formula  space group  case  method  remark  result  measured
scandium gold selenide (ScAuSe2)  No. 164  -  HSE06  -  cell volume per atom 21.6 A^3/atom  -
AgCuAl2 intermetallic  No. 186  -  PBEsol  -  cell volume per atom 15.1 A^3/atom  -
zirconium selenide (ZrSe3)  No. 11  +2% [010] uniaxial strain  rVV10  -  strain energy per atom 3.224 meV atom⁻¹; uniaxial tensile stress (negative in compression) 2.055 GPa  -
Cu6Zn2N  P4/mmm  -  SevenNet-0 (machine-learned potential)  -  elastic tensor component C44 10.25 GPa; Hill-averaged Poisson ratio 0.417; longitudinal acoustic velocity (polycrystalline average) 4.091 km/s; transverse acoustic velocity vT in polycrystalline form 1.540 km/s; elastic Debye temperature θD 226.9 K  -
In7N3As3Sb  No. 44  -2.4% strain along the [001] axis, no transverse cell relaxation  rMS-RPBEl  -  electronic DOS in a window of about ±0.4 eV centered on the Fermi energy 0.135 states/eV per atom  -
V6AlSn intermetallic  No. 200  -  r2SCAN  -  electronic DOS in a window of about ±0.2 eV centered on the Fermi energy 1.699 states/eV per atom  -
orthorhombic BaSi2  -  -3% strain along the [010] axis, no transverse cell relaxation  CAM-B3LYP  -  computed bandgap energy 4.13 eV  unstrained BaSi2 (orthorhombic, BaSi2 type, Pnma): band gap 1.3 eV (300 K, indirect; one of two listed values)
Ta2Nb3Bi intermetallic  No. 38  -  SevenNet-l3i5 (machine-learned potential)  doubtful: it relaxed to a cell whose proportions differ from the given one's by over 8%  cell volume per atom 19.3 A^3/atom  -
InAsO4  No. 88  -  LDA  -  Voigt–Reuss–Hill shear modulus 59.03 GPa; polycrystalline Young's modulus (Hill) 159.3 GPa; elastic tensor component C11 323.9 GPa; elastic tensor component C12 154.6 GPa; elastic tensor component C13 125.5 GPa  -
BeZn4Se2Te3  No. 8  under 3 GPa  DD-r2SCANH  -  computed bandgap energy 2.66 eV  -
cotunnite (PbCl2)  Pnma  -  PET-OMAD-S (machine-learned potential)  -  bulk elastic modulus 25 GPa  bulk modulus 34 GPa
rhodium bismuth selenide (RhBiSe)  No. 198  -  r2SCAN  -  ΔEf -0.48 eV per atom  -
indium copper selenide (InCuSe2)  No. 166  at the lattice parameters of YCuSe2  HSE06  -  average nearest-neighbor distance 2.448 Å; average of the 6 shortest interatomic distances from the In site 2.840 Å  -
Ga3BP4  No. 25  -  r2SCAN+D3(BJ)  doubtful: it includes the strain energy of another functional's geometry  ΔEf -0.37 eV per atom  -
iron phosphide (FeP)  No. 109  -  HSEsol  doubtful  min. optical phonon freq. at Γ (imag. as negative) 148.9 1/cm  -
aluminum rhodium fluoride (AlRhF6)  No. 148  -1.5% [1-100] uniaxial strain  r2SCAN  -  computed minimum direct band gap 2.496 eV  -
hexagonal Li3P  No. 194  -  PET-OMAD-S (machine-learned potential)  -  bulk elastic modulus 40 GPa  bulk modulus 30 GPa (hexagonal Na3As-type, powder, 300 K, XRD pressure-volume data)
Ca2MgO3  Immm  at 3 GPa  r2SCAN+D4  -  ε(0) 32.6  -
titanium nickel nitride (Ti3NiN)  No. 63  at the lattice parameters of Zr3NiN  PET-OMat-S (machine-learned potential)  -  min. optical phonon freq. at Γ (imag. as negative) 80.75 1/cm  -
zirconium titanium sulfide (ZrTi3S8)  No. 166  under 3 GPa  HSE06  -  cell volume per atom 19.6 A^3/atom  -
strontium cobalt silicide (SrCoSi)  No. 129  -  HSE06  -  elastic tensor component C33 38.53 GPa; elastic tensor component C44 18.06 GPa; Hill-averaged Poisson ratio 0.187; longitudinal acoustic velocity (polycrystalline average) 4.454 km/s; transverse acoustic velocity vT in polycrystalline form 2.763 km/s; elastic Debye temperature θD 320.2 K  -
calcium lead sulfide (CaPb4S5)  No. 71  -  PBEsol  -  cell volume per atom 25.1 A^3/atom  -
cubic Ca2Sn  -  -  r2SCAN  -  Voigt–Reuss–Hill shear modulus 23.14 GPa; polycrystalline Young's modulus (Hill) 56.30 GPa; elastic tensor component C11 69.46 GPa; elastic tensor component C12 14.97 GPa; elastic tensor component C44 20.74 GPa  -
cadmium phosphide (CdP2)  No. 194  -  WC  -  electronic DOS in a window of about ±0.2 eV centered on the Fermi energy 0.122 states/eV per atom  -